Calculated properties

Task: estimate the r²SCAN result for In3CuAg4 in P3m1, #156 (+1.6% biaxial strain in the (11-20) plane, other dimensions held).
Answer: density of states within about 0.2 eV of the Fermi level 0.280 states/eV per atom, energy relative to the unstrained cell 4.949 meV/atom and mean in-plane stress, positive in tension 2.645 GPa

Task: estimate the DFT-LDA result for Ni3Pd2Co2 in Cm, #8.
Answer: density of states within about 0.2 eV of the Fermi level 1.207 states/eV per atom, spin polarisation near the Fermi level -76.63 % and largest spin moment on one atom 1.816 μB

Q: What does r²SCAN-L give for Ir4Ni3Ag in P-4m2 (on the lattice of Co4Ni3Ag)?
A: The density of states within about 0.2 eV of the Fermi level is 0.943 states/eV per atom.

Task: estimate the r²SCAN result for Ni3Te4 in R-3m.
Answer: density of states within about 0.2 eV of the Fermi level 0.691 states/eV per atom

Task: estimate the HSE result for NiHf2Si2 in C2/m, #12 (-1.2% biaxial strain in the (001) plane).
Answer: density of states within about 0.2 eV of the Fermi level 0.379 states/eV per atom, energy relative to the unstrained cell 4.340 meV/atom and mean in-plane stress, positive in tension -3.939 GPa

Task: estimate the optPBE-vdW result for Zr5Ni4Al in P4/m (+1.6% uniaxial strain along [110], other dimensions held).
Answer: density of states within about 0.2 eV of the Fermi level 0.719 states/eV per atom

Q: What does GGA-PBEsol give for Sc5RhZn4 in P4/mmm?
A: The density of states within about 0.2 eV of the Fermi level is 0.854 states/eV per atom.

Task: estimate the GGA-PBEsol result for Ga4ZnMn5 in P4/mmm, #123 (+0.8% biaxial strain in the (001) plane).
Answer: density of states within about 0.2 eV of the Fermi level 0.536 states/eV per atom, spin polarisation near the Fermi level -34.16 %, largest spin moment on one atom 2.572 μB, energy relative to the unstrained cell 0.964 meV/atom and mean in-plane stress, positive in tension 1.457 GPa

Task: estimate the MS-B86bl result for Ga4As3Sb in R3m (on the lattice of In4As3Sb).
Answer: density of states within about 0.2 eV of the Fermi level 0.047 states/eV per atom

Task: estimate the MS-PBEl result for Ti3NbP2 in I4mm, #107 (remark: doubtful: the average over energy may be far from the value at the Fermi level itself, and can even change the other way).
Answer: density of states within about 0.2 eV of the Fermi level 0.574 states/eV per atom

Task: estimate the DFT-LDA result for V3Ta3Ti2 in Immm, #71 (on the lattice of Ti2Ta3Nb3).
Answer: density of states within about 0.2 eV of the Fermi level 1.723 states/eV per atom

Task: estimate the HSE result for Zr4FeNiBi2 in Pm.
Answer: density of states within about 0.2 eV of the Fermi level 0.514 states/eV per atom

Task: estimate the r²SCAN result for VTiSi4 in F222 (-1.5% biaxial strain in the (001) plane).
Answer: density of states within about 0.2 eV of the Fermi level 0.320 states/eV per atom, energy relative to the unstrained cell 7.327 meV/atom and mean in-plane stress, positive in tension -6.004 GPa

Q: What does HSE give for PbW3 in Pm-3n, #223?
A: The density of states within about 0.2 eV of the Fermi level is 0.432 states/eV per atom.

Task: estimate the MGGAC result for Mn2O3 in R-3, #148.
Answer: density of states within about 0.2 eV of the Fermi level 0.849 states/eV per atom and largest spin moment on one atom 3.323 μB
In experiments on Mn2O3 (Pbca), the ordered moment is 3.5 μB (for Mn, 2 K, neutron powder diffraction).

Task: estimate the WC result for Ti2ZrRuN4 in P-6m2 (at 3 GPa).
Answer: density of states within about 0.2 eV of the Fermi level 0.668 states/eV per atom

Q: What does HISS+SOC give for CoTi3Hf3SeS in P-6, #174 (-0.8% biaxial strain in the (0001) plane)?
A: The density of states within about 0.2 eV of the Fermi level is 0.378 states/eV per atom.

Task: estimate the r²SCAN result for Sn2PdLa in Cmcm, #63.
Answer: density of states within about 0.2 eV of the Fermi level 0.419 states/eV per atom

Task: estimate the GGA-PBEsol result for BaLaFeTaO6 in I-4 (-1.6% uniaxial strain along [100]).
Answer: density of states within about 0.2 eV of the Fermi level 0.400 states/eV per atom, spin polarisation near the Fermi level -100 %, largest spin moment on one atom 3.563 μB, energy relative to the unstrained cell 1.866 meV/atom and uniaxial stress, positive in tension -2.731 GPa

Q: What does GGA-PBEsol give for Fe3Ni in P2/m (-1% uniaxial strain along [100])?
A: The density of states within about 0.2 eV of the Fermi level is 1.050 states/eV per atom, the mean Fermi velocity is 2.663 10⁵ m/s, the spin polarisation near the Fermi level is -34.40 %, the largest spin moment on one atom is 2.433 μB, the energy relative to the unstrained cell is 1.420 meV/atom and the uniaxial stress, positive in tension is -3.565 GPa.

Task: estimate the r²SCAN+D3(BJ) result for 3R-Ta2CS2 in R-3m (+3% biaxial strain in the (0001) plane).
Answer: density of states within about 0.2 eV of the Fermi level 0.271 states/eV per atom, energy relative to the unstrained cell 29.77 meV/atom and mean in-plane stress, positive in tension 9.830 GPa

Q: What does DFT-LDA give for Hf2Co4Si3Ge in Amm2, #38?
A: The density of states within about 0.2 eV of the Fermi level is 0.567 states/eV per atom.

Q: What does r²SCAN give for RuTa5 in C2/m, #12 (-0.5% biaxial strain in the (001) plane)?
A: The density of states within about 0.2 eV of the Fermi level is 0.679 states/eV per atom, the energy relative to the unstrained cell is 1.097 meV/atom and the mean in-plane stress, positive in tension is -1.871 GPa.

Q: What does r²SCAN give for ZnRu in Pm-3m, #221?
A: The density of states within about 0.2 eV of the Fermi level is 0.732 states/eV per atom, the mean Fermi velocity is 5.352 10⁵ m/s, the spin polarisation near the Fermi level is -53.27 % and the largest spin moment on one atom is 1.146 μB.

Q: What does r²SCAN-L give for RhFe4 in I4/m, #87?
A: The density of states within about 0.2 eV of the Fermi level is 0.593 states/eV per atom, the spin polarisation near the Fermi level is 5.24 % and the largest spin moment on one atom is 2.681 μB.

Q: What does r²SCAN give for MnFe3PtPd in Pmm2?
A: The density of states within about 0.2 eV of the Fermi level is 0.470 states/eV per atom, the spin polarisation near the Fermi level is -40.98 % and the largest spin moment on one atom is 3.762 μB.

Q: What does AM05 give for Cr2W5 in C2/m (+2.4% biaxial strain in the (010) plane)?
A: The density of states within about 0.2 eV of the Fermi level is 0.569 states/eV per atom.

Q: What does GGA-PBEsol give for Al2Cu3AgIr2 in R3m, #160 (-2% biaxial strain in the (0001) plane)?
A: The density of states within about 0.2 eV of the Fermi level is 0.448 states/eV per atom, the energy relative to the unstrained cell is 13.92 meV/atom and the mean in-plane stress, positive in tension is -8.294 GPa.

Q: What does HSE give for cubic perovskite FeSrO3?
A: The density of states within about 0.2 eV of the Fermi level is 0.067 states/eV per atom, the spin polarisation near the Fermi level is 100 % and the largest spin moment on one atom is 3.684 μB.
In experiments on it, the ordered moment is 2.7 μB (perovskite, for Fe, 77 K, helical spin structure).

Task: estimate the WC result for ZrRhGa in P63/mmc.
Answer: density of states within about 0.2 eV of the Fermi level 0.664 states/eV per atom

Q: What does GFN1-xTB (tight binding) give for GeSiC in P-3m1, #164 (-1.2% biaxial strain in the (0001) plane)?
A: The density of states within about 0.2 eV of the Fermi level is 0.227 states/eV per atom, the energy relative to the unstrained cell is 6.131 meV/atom and the mean in-plane stress, positive in tension is -5.133 GPa.

Task: estimate the GGA-PBEsol result for Pb2H3Br in P-3m1, #164.
Answer: density of states within about 0.2 eV of the Fermi level 0.058 states/eV per atom